Simulation summary

Formula, Space group, Functional, Mean atomic volume [A^3/atom], experiment
C14H12Cl6Si2, P-1, r2SCAN+rVV10, 13.0, "volume 13.78 Å³/atom (293 K, diffraction)"
orthorhombic BaInSn3, "Cmcm, No. 63", r2SCAN meta-GGA, 32.0, -